Simulation summary

- V-Ni-Cu compound V4Ni15Cu (P4/mmm): r²SCAN average volume per atom 10.9 A^3/atom
- LaPuPd2As2O2 (P4mm): r²SCAN average volume per atom 17.9 A^3/atom
- Sc2ON (R-3m): r²SCAN average volume per atom 11.2 A^3/atom
- La2Pd4Ge3Sb (P-4m2): r²SCAN average volume per atom 20.4 A^3/atom
- Sc3Ni2Ru (P4/mmm): r²SCAN average volume per atom 15.8 A^3/atom
- FrMgPO4·6H2O (F-43m): r²SCAN average volume per atom 10.1 A^3/atom
- Ca2(CN2)I2 (C2/m): r2SCAN+rVV10 average volume per atom 25.3 A^3/atom
- cesium potassium gadolinium iodide (Cs2KGdI6) (Fm-3m): r2SCAN+rVV10 average volume per atom 49.5 A^3/atom
- thallium praseodymium hafnium sulfide (Tl3Pr3HfS8) (R-3m): r2SCAN+rVV10 average volume per atom 28.6 A^3/atom
- sodium gallium rhodium oxide (Na2GaRhO4) (P2/m): r²SCAN average volume per atom 10.5 A^3/atom
- TlCr2SnO8 (C2/m): r2SCAN+U average volume per atom 16.1 A^3/atom
- Ca-Au-Zn compound CaAuZn (Pnma): r²SCAN average volume per atom 21.1 A^3/atom
- Ni8GeP2 (Immm): r²SCAN average volume per atom 10.9 A^3/atom
- hafnium vanadium telluride (HfVTe4) (P2/m): r2SCAN+rVV10 average volume per atom 29.1 A^3/atom
- KRuH2Cl8 (P-1): r2SCAN+rVV10 average volume per atom 22.4 A^3/atom
- Cs2NaMnF6 (C2/m): r2SCAN+U average volume per atom 17.2 A^3/atom
- Ca3Zn2In (P4/mmm): r²SCAN average volume per atom 25.7 A^3/atom
- ordered Sr0.5Ca0.5RuGe (P4mm): r²SCAN average volume per atom 21.9 A^3/atom
- lithium copper plutonium sulfide (LiCuPu2S5) (Cmc2_1): r²SCAN average volume per atom 18.7 A^3/atom
- Ti-Cu-Al compound TiCu7Al5 (Imm2): r²SCAN average volume per atom 13.3 A^3/atom
- yttrium silicide (Y4Si3) (I-43d): r²SCAN average volume per atom 24.3 A^3/atom
- barium nickel silicide (BaNiSi2) (R-3m): r²SCAN average volume per atom 20.6 A^3/atom
- C14H18N4O4S2 (P-1): r2SCAN+rVV10 average volume per atom 10.0 A^3/atom; vs observed: volume 10.50 Å³/atom (129 K, diffraction)
- VWMoRu (F-43m): r²SCAN average volume per atom 14.6 A^3/atom